First-principles data

TaNbVW9 [Imm2]; PET-MAD-S 1.6 (machine-learned potential); enthalpy of formation -0.06 eV/atom
cesium zirconium chloride [Fm-3m], neutral Zr_i, relative to the pure elements, supercell of 36 atoms; DFT (r2SCAN); defect formation energy 2.30 eV
Rb2TlInO4 [P2/m], neutral V_In, relative to the pure elements, supercell of 32 atoms; DFT (PBEsol); defect formation energy 8.35 eV
LaPbO [P4/nmm]; SevenNet-0 (machine-learned potential); atomic volume 25.3 Å³/atom
FeCo4Al3 [P4/mmm], (110) surface, 10.0 Å film; DFT-LDA (remark: doubtful: it includes the strain energy of another functional's geometry); γ_surf 2.73 J m⁻²
SrN6 [Fddd], O_N (3-fold site), site fraction 1/36; DD-RSH-CAM; calculated largest Eg near the Fermi energy 5.866 eV; calculated energy gap between occupied and unoccupied states 5.866 eV; net spin magnetisation per cell 1 μ_B; maximum spin magnetic moment on a single atom 0.241 μ_B
Ru2Ge3 [I4/mmm]; PET-OMat-S (machine-learned potential); atomic volume 14.9 Å³/atom [experiment: Ru2Ge3 (Pbcn): volume 15.11 Å³/atom (diffraction)]
Pb5Se4Te [Immm]; DFT-LDA (remark: doubtful: the gap is so narrow that the bands may be inverted); reciprocal of the direction-averaged inverse hole effective mass 0.108 m0